h-boron nitride, -2.4% uniaxial strain along [11-20], other dimensions held
functional: LDA
computed minimum direct band gap: 3.474 eV
lab value: BN (hexagonal layered, P63/mmc): smallest direct gap 6.36 eV (film, 300 K, photocurrent excitation spectroscopy)

In3GaAs4 in P-43m, +1.6% uniaxial strain along [111], other dimensions held
functional: HSE06
computed minimum direct band gap: 0.196 eV
lab value: unstrained In3GaAs4 (alloy, F-43m): band gap 0.57 eV (13 K, photoluminescence)

SiGeO₄ in P2₁/c, +0.75% biaxial strain in the (001) plane
functional: HSE06@PBE
computed minimum direct band gap: 4.980 eV

CsRbCd2F6 in Fm-3m, -2% uniaxial strain along [111]
functional: HSE06@PBE
computed minimum direct band gap: 5.104 eV

GaAl₂Sb₃ in P3m1
functional: WC
computed minimum direct band gap: 0.449 eV

potassium hydride (KH) in Fm3̄m
functional: PBEsol
computed minimum direct band gap: 3.248 eV

CsPbBr2Cl in P4/mmm, -1% biaxial strain in the (110) plane
functional: HSE06
computed minimum direct band gap: 1.796 eV
lab value: unstrained CsPbBr2Cl (alloy, Pnma): band gap 2.59 eV

vacancy-ordered double perovskite Cs2PbCl6 in Fm-3m
functional: r2SCAN
computed minimum direct band gap: 1.714 eV